- FeCo2Pt5Ni2 (P4/mmm): SevenNet-l3i5 (machine-learned potential) shear modulus (Hill average) 101.1 GPa, Young's modulus (Hill average) 267.8 GPa, elastic constant C11 479.8 GPa, elastic constant C12 142.8 GPa, elastic constant C13 200.2 GPa, elastic constant C33 288.3 GPa
- Na₆AsPS₈ (Pm): PET-MAD-S 1.6 (machine-learned potential) shear modulus (Hill average) 5.14 GPa, Young's modulus (Hill average) 14.47 GPa, highest zone-centre vibration of the computed cell 537.7 cm⁻¹, Poisson's ratio (Hill average) 0.408, longitudinal speed of sound in a polycrystal 4.094 km/s, transverse speed of sound in a polycrystal 1.614 km/s
- PdCo₃SiGe₃ (Cm): SevenNet-l3i5 (machine-learned potential) shear modulus (Hill average) 36.48 GPa, Young's modulus (Hill average) 101.1 GPa, Poisson's ratio (Hill average) 0.386, longitudinal speed of sound in a polycrystal 4.977 km/s, transverse speed of sound in a polycrystal 2.149 km/s, elastic Debye temperature 300.6 K
- hafnium titanium silicide (Hf₅TiSi₆) (C2): SevenNet-0 (machine-learned potential) shear modulus (Hill average) 59.00 GPa, Young's modulus (Hill average) 157.1 GPa, highest zone-centre vibration of the computed cell 394.8 cm⁻¹, energy of mixing from TiSi and HfSi in the Cmcm structure 11.50 meV/atom, Poisson's ratio (Hill average) 0.332, longitudinal speed of sound in a polycrystal 5.069 km/s
- Mg2GeO4 (Fddd): MACE-MPA-0+D3(BJ) (machine-learned potential) shear modulus (Hill average) 58.35 GPa, Young's modulus (Hill average) 151.2 GPa, Poisson's ratio (Hill average) 0.296, longitudinal speed of sound in a polycrystal 7.164 km/s, transverse speed of sound in a polycrystal 3.856 km/s, elastic Debye temperature 572.9 K; vs measured: Mg2GeO4 (Pnma): longitudinal speed of sound 7.4 km/s (polycrystal, 98.3% dense, 293 K, ultrasonic), transverse speed of sound 4.22 km/s (polycrystal, 98.3% dense, 293 K, ultrasonic); Mg2GeO4 (spinel, Fd-3m): shear modulus 110 GPa (single crystal, 298 K)
- Li₃BrI₂ (Imm2): PBEsol shear modulus (Hill average) 5.30 GPa, Young's modulus (Hill average) 14.43 GPa, Poisson's ratio (Hill average) 0.362, longitudinal speed of sound in a polycrystal 2.701 km/s, transverse speed of sound in a polycrystal 1.254 km/s
- Sc6Cu4AlIn (I4/mmm): PET-OMat-S (machine-learned potential) shear modulus (Hill average) 36.97 GPa, Young's modulus (Hill average) 96.16 GPa, highest zone-centre vibration of the computed cell 264.5 cm⁻¹, energy of mixing from Sc3Cu2Al and Sc3Cu2In in the P4/mmm structure 7.955 meV/atom, Poisson's ratio (Hill average) 0.301, longitudinal speed of sound in a polycrystal 5.105 km/s
- intermetallic YRhZnCd₃ (R3m): SOGGA shear modulus (Hill average) 49.60 GPa, Young's modulus (Hill average) 128.8 GPa, highest zone-centre vibration of the computed cell 285.7 cm⁻¹, energy of mixing from YRhZn4 and YRhCd4 in the F-43m structure 28.28 meV/atom, Poisson's ratio (Hill average) 0.299
- cesium actinium yttrium telluride (Cs₄Ac₃YTe₈) (C2/m): MACE-MPA-0 (machine-learned potential) shear modulus (Hill average) 13.76 GPa, Young's modulus (Hill average) 34.70 GPa, highest zone-centre vibration of the computed cell 151.2 cm⁻¹, energy of mixing from CsAcTe2 and CsYTe2 in the P63/mmc structure 11.40 meV/atom, Poisson's ratio (Hill average) 0.261, longitudinal speed of sound in a polycrystal 2.825 km/s
- cadmium mercury zinc sulfide (Cd₂HgZnS₄) (Pm): PBEsol shear modulus (Hill average) 19.76 GPa, Young's modulus (Hill average) 53.73 GPa, Poisson's ratio (Hill average) 0.360
- Sr₂AsBr (I4₁/amd): PBEsol shear modulus (Hill average) 20.83 GPa, Young's modulus (Hill average) 51.32 GPa, elastic constant C11 90.51 GPa, elastic constant C12 13.29 GPa, elastic constant C13 12.39 GPa, elastic constant C33 44.94 GPa
- Ta2Mo5C3N4 (P-6m2): PET-MAD-S 1.6 (machine-learned potential) shear modulus (Hill average) 139.1 GPa, Young's modulus (Hill average) 354.2 GPa, elastic constant C11 456.0 GPa, elastic constant C12 154.5 GPa, elastic constant C13 149.3 GPa, elastic constant C33 525.8 GPa
- Au₂BrI (P4₂cm): PET-OMat-S+D3(BJ) (machine-learned potential) shear modulus (Hill average) 6.62 GPa, Young's modulus (Hill average) 17.71 GPa, elastic constant C11 26.33 GPa, elastic constant C12 13.76 GPa, elastic constant C13 14.87 GPa, elastic constant C33 23.20 GPa
- titanium thallium carbide (Ti₃TlC) (Pm3̄m): MACE-MPA-0 (machine-learned potential) shear modulus (Hill average) 79.07 GPa, Young's modulus (Hill average) 197.0 GPa, elastic constant C11 227.5 GPa, elastic constant C12 80.08 GPa, elastic constant C44 82.85 GPa, Poisson's ratio (Hill average) 0.246
- TlGeSbBr6 (P312): PET-OMat-S (machine-learned potential) shear modulus (Hill average) 4.82 GPa, Young's modulus (Hill average) 12.85 GPa, elastic constant C11 23.68 GPa, elastic constant C12 13.33 GPa, elastic constant C13 8.90 GPa, elastic constant C33 13.15 GPa
- RuBi2 (Pnnm): PET-MAD-S 1.6 (machine-learned potential) shear modulus (Hill average) 61.25 GPa, Young's modulus (Hill average) 153.0 GPa, Poisson's ratio (Hill average) 0.249, longitudinal speed of sound in a polycrystal 3.914 km/s, transverse speed of sound in a polycrystal 2.263 km/s, elastic Debye temperature 259.2 K
- strontium calcium oxide (Sr₅CaO₆) (C2/m): MACE-MPA-0 (machine-learned potential) shear modulus (Hill average) 58.31 GPa, Young's modulus (Hill average) 143.2 GPa, Poisson's ratio (Hill average) 0.228, longitudinal speed of sound in a polycrystal 5.950 km/s, transverse speed of sound in a polycrystal 3.531 km/s, elastic Debye temperature 452.9 K
- intermetallic KCdBi (P4/nmm): LDA (remark: doubtful: differences from other cells or methods may come from unequal k-meshes, smearings or other settings) shear modulus (Hill average) 12.85 GPa, Young's modulus (Hill average) 33.77 GPa, elastic constant C11 59.23 GPa, elastic constant C12 21.08 GPa, elastic constant C44 7.80 GPa
- MnW3Fe2B4 (Amm2): SevenNet-l3i5 (machine-learned potential) shear modulus (Hill average) 109.6 GPa, Young's modulus (Hill average) 294.6 GPa, highest zone-centre vibration of the computed cell 684.3 cm⁻¹, energy of mixing from Mn2FeB2 and W2FeB2 in the P4/mbm structure 13.99 meV/atom, Poisson's ratio (Hill average) 0.344, longitudinal speed of sound in a polycrystal 6.089 km/s
- niobium molybdenum tungsten boride (Nb₄MoW₃B₄) (Cm): PET-MAD-S 1.6 (machine-learned potential) shear modulus (Hill average) 157.4 GPa, Young's modulus (Hill average) 385.4 GPa, highest zone-centre vibration of the computed cell 599.8 cm⁻¹, energy of mixing from NbMoB and NbWB in the Cmcm structure -0.965 meV/atom, Poisson's ratio (Hill average) 0.224, longitudinal speed of sound in a polycrystal 6.232 km/s
- Cd₃Zn₂Se₃TeS (Cm): PET-OMat-S (machine-learned potential) shear modulus (Hill average) 18.98 GPa, Young's modulus (Hill average) 50.06 GPa, highest zone-centre vibration of the computed cell 270.6 cm⁻¹, energy of mixing from Cd3Zn2Se3Te2 and Cd3Zn2Se3S2 in the Cm structure 11.76 meV/atom, Poisson's ratio (Hill average) 0.319, longitudinal speed of sound in a polycrystal 3.702 km/s
- HfUN2 (P4/mmm): MACE-MPA-0 (machine-learned potential) shear modulus (Hill average) 96.49 GPa, Young's modulus (Hill average) 256.1 GPa, energy of mixing from UN and HfN in the Fm-3m structure 19.68 meV/atom, Poisson's ratio (Hill average) 0.327, longitudinal speed of sound in a polycrystal 5.175 km/s, transverse speed of sound in a polycrystal 2.622 km/s
- Cu2Ni5 (C2/m): EAM (force field) shear modulus (Hill average) 80.93 GPa, Young's modulus (Hill average) 208.8 GPa, highest zone-centre vibration of the computed cell 289.4 cm⁻¹, Poisson's ratio (Hill average) 0.290, longitudinal speed of sound in a polycrystal 5.531 km/s, transverse speed of sound in a polycrystal 3.008 km/s
- Cs₂AlH₃F₂ (Amm2): HSE06 shear modulus (Hill average) 13.36 GPa, Young's modulus (Hill average) 33.69 GPa, energy of mixing from Cs2AlF5 and Cs2AlH5 in the P4/mmm structure 20.80 meV/atom, Poisson's ratio (Hill average) 0.261, longitudinal speed of sound in a polycrystal 3.510 km/s, transverse speed of sound in a polycrystal 1.997 km/s
- indium gallium aluminum phosphide (InGaAlP₃) (Cc): PET-OMat-S+D3(BJ) (machine-learned potential) shear modulus (Hill average) 41.11 GPa, Young's modulus (Hill average) 104.8 GPa, Poisson's ratio (Hill average) 0.274, Vickers hardness (empirical estimate) 6.208 GPa, longitudinal speed of sound in a polycrystal 5.850 km/s, transverse speed of sound in a polycrystal 3.263 km/s
- intermetallic TiAuAl (F4̄3m): PBEsol shear modulus (Hill average) 58.24 GPa, Young's modulus (Hill average) 152.1 GPa, elastic constant C11 185.4 GPa, elastic constant C12 102.7 GPa, elastic constant C44 73.31 GPa
- Sc4CoRh5Sn4 (Pm): PET-OMat-S (machine-learned potential) shear modulus (Hill average) 60.59 GPa, Young's modulus (Hill average) 156.7 GPa, highest zone-centre vibration of the computed cell 265.5 cm⁻¹, energy of mixing from Sc2Rh3Sn2 and Sc2Co3Sn2 in the R3m structure 3.518 meV/atom, Poisson's ratio (Hill average) 0.293, longitudinal speed of sound in a polycrystal 5.098 km/s
- rubidium bromide (RbBr) (R3m): r²SCAN shear modulus (Hill average) 6.45 GPa, Young's modulus (Hill average) 16.74 GPa, elastic constant C11 19.43 GPa, elastic constant C12 10.01 GPa, elastic constant C13 9.76 GPa, elastic constant C33 27.08 GPa; vs measured: RbBr (Fm-3m): shear modulus 6.5 GPa (298 K, Hill average of single-crystal elastic constants, ultrasonic); RbBr (NaCl structure, Fm-3m): Young's modulus 16.71 GPa (polycrystal, 298 K, Voigt-Reuss-Hill average of single-crystal constants, from single-crystal elastic constants)
- Ag₂HgGeO₂Te₂ (C2): MACE-MPA-0 (machine-learned potential) shear modulus (Hill average) 12.35 GPa, Young's modulus (Hill average) 33.68 GPa, highest zone-centre vibration of the computed cell 608.7 cm⁻¹, Poisson's ratio (Hill average) 0.363, longitudinal speed of sound in a polycrystal 2.856 km/s, transverse speed of sound in a polycrystal 1.323 km/s
- FeCoPt2 (Pmmm): PET-OMat-S (machine-learned potential) shear modulus (Hill average) 130.9 GPa, Young's modulus (Hill average) 239.8 GPa, Poisson's ratio (Hill average) -0.084, longitudinal speed of sound in a polycrystal 3.897 km/s, transverse speed of sound in a polycrystal 2.860 km/s, elastic Debye temperature 389.3 K
- Ca₃AuIn₃SiGe (P6̄): PET-MAD-S 1.6 (machine-learned potential) shear modulus (Hill average) 38.71 GPa, Young's modulus (Hill average) 94.38 GPa, highest zone-centre vibration of the computed cell 248.7 cm⁻¹, energy of mixing from Ca3AuIn3Ge2 and Ca3AuIn3Si2 in the P-62m structure -0.333 meV/atom, Poisson's ratio (Hill average) 0.219, longitudinal speed of sound in a polycrystal 4.220 km/s
- Bi₂TeSe₂ (Cm): SevenNet-0+D3(BJ) (machine-learned potential) shear modulus (Hill average) 12.07 GPa, Young's modulus (Hill average) 32.93 GPa, energy of mixing from Bi2Te3 and Bi2Se3 in the R3m structure -8.597 meV/atom, Poisson's ratio (Hill average) 0.365